Compound	Space group	System	Theory	Remark	Result	experimental value
chalcopyrite CdGeP2	-	-	LDA	-	volume 21.8 Å³ per atom	volume = 22.15 Å³/atom (diffraction)
Rh2Ta	I4_1/amd	(0 0 1) slab, film thickness 12.0 Å	r2SCAN+SOC	doubtful: it includes the strain energy of another functional's geometry	surface energy 2.81 J/m²	-
WNb2HfC3	R3m	Zr incorporated on the Nb sublattice (3-fold site), 1-in-14 replacement	r2SCAN+SOC	-	density of states within about 0.4 eV of the Fermi level 0.356 states/eV per atom	-
HfPdSi	Pnma	Nb substituting for Hf, 1 in 8	LDA	doubtful: it includes the strain energy of another functional's geometry	substitution energy 0.84 eV	-
Sn2Ni2Sb	P-1	As incorporated on the Sb sublattice, 1-in-6 replacement	HSE06	-	density of states within about 0.4 eV of the Fermi level 0.336 states/eV per atom	-
Ag3Au3Mg2	Immm	-	optB88-vdW	doubtful: it includes the strain energy of another functional's geometry	formation energy -0.29 eV per atom	-
AgAuYMg	F-43m	(1 1 0) slab, film thickness 7.3 Å	PBEsol	-	density of states within about 0.2 eV of the Fermi level 0.632 states/eV per atom	-
Al3V2	P4_132	-	r2SCAN	-	formation energy -0.18 eV per atom	-
BiScO3	P2_1/c	(1 0 0) slab, film thickness 13.0 Å	PBEsol	-	surface energy 0.55 J/m²	-
GaZr3O	Cmcm	-	HSE06	-	density of states within about 0.2 eV of the Fermi level 0.386 states/eV per atom	-
CdLi2SiS4	I-4	-	HISS	-	theoretical band gap 4.90 eV	CdLi2SiS4 (orthorhombic, Pmn21): band gap = 3.76 eV
Hf2CSn	R-3m	neutral Hf self-interstitial, 28-atom cell, chemical potentials of the pure elements	PET-OMat-S (machine-learned potential)	-	formation energy 4.57 eV	-